Simulation summary

thallium iodide (R-3)
functional: r²SCAN+rVV10
volume: 41 Å³ per atom
experiment: TlI (Pm-3m): volume = 36.99 Å³/atom (diffraction)